[r²SCAN] Al₂GaN₄Sc [P4mm] (remark: doubtful: it includes the strain energy of another functional's geometry): energy of formation = -1.21 eV per atom
[GGA-PBE] MnO₆Sr₂Ti [P4/mmm], +1.6% biaxial strain in (001), no Poisson relaxation (remark: not the ground state): net moment = 0.30 μB per atom
[AM05] hexagonal CW: volume = 10.3 Å³ per atom [measured: volume = 10.32 Å³/atom (diffraction)]
[GGA-PBEsol] InAgO [Cmme], at 15 GPa: volume = 15.1 Å³ per atom
[DFT-LDA] AlGe₂O₆Ta [Fm3̄m]: volume = 10.9 Å³ per atom
[GGA-PBE] InAlTe3 [P63/mmc]: shear modulus (Hill average) = 10.79 GPa, Young's modulus (Hill average) = 29.81 GPa, elastic constant C11 = 52.80 GPa, elastic constant C12 = 45.98 GPa, elastic constant C13 = 23.60 GPa, elastic constant C33 = 87.04 GPa
[GGA-PBEsol] SrPbTi2O6 [Pmm2], +1.6% biaxial strain in the (100) plane: volume = 12.4 Å³ per atom
[PBE0@PBE] MoSSe₃W [P3m1], [112̄0] axis strained uniaxially by +1.6%: calculated smallest direct gap = 2.377 eV
[Tersoff (force field)] ordered Ge₀.₃₇₅Si₀.₆₂₅ [Cmm2], under 4 GPa: volume = 20.1 Å³ per atom
[r²SCAN] B1 AgBr: volume = 24.2 Å³ per atom [measured: volume = 24.04 Å³/atom (diffraction)]
[PBE+D3(BJ)] Ba2AuGaF8 [P4mm]: energy of formation = -2.63 eV per atom
[r²SCAN] CdGe₂Mg₃N₈Si₂ [P1]: mean electron mass = 0.30 electron masses
[SCAN] CoV₂ [Fm3̄m]: volume = 13.8 Å³ per atom
[PBE+D3(BJ)] GeSSe [C2/m]: volume = 20.8 Å³ per atom
[PBE+D3(BJ)] AlB₅P₆ [Amm2], under 3 GPa: lattice constant a = 6.359 Å, lattice constant b = 3.256 Å, lattice constant c = 17.44 Å, density = 2.455 g/cm³, mean distance to the nearest neighbour = 1.873 Å, shortest distance from B to its first shell of neighbours = 1.776 Å
[DFT-LDA] ordered In₀.₆Ga₀.₄Sb [R3m], (0001) in-plane biaxial strain of -1.5%: volume = 30.9 Å³ per atom